DFT results

- MgAl2O4 spinel [Fd-3m], at 4.5 GPa: WC theoretical bandgap energy 5.45 eV
- beta-cristobalite silica [I-42d, tetragonal]: PBEsol (remark: without LO-TO splitting) top zone-centre optical mode 1104 cm^-1; vs lab value: SiO2 (rutile (stishovite), P42/mnm): highest zone-centre phonon 967 cm⁻¹ (Raman scattering)